First-principles data

* B8 aluminum arsenide, uniaxial strain ε = +1% along [0001]: LDA volume 17.7 Å³ per atom; vs observed: unstrained AlAs (F-43m): volume = 22.67 Å³/atom (diffraction)
* Al3InGa2As2P4 (C2): SCAN (remark: doubtful: it includes the strain energy of another functional's geometry) formation energy -0.53 eV per atom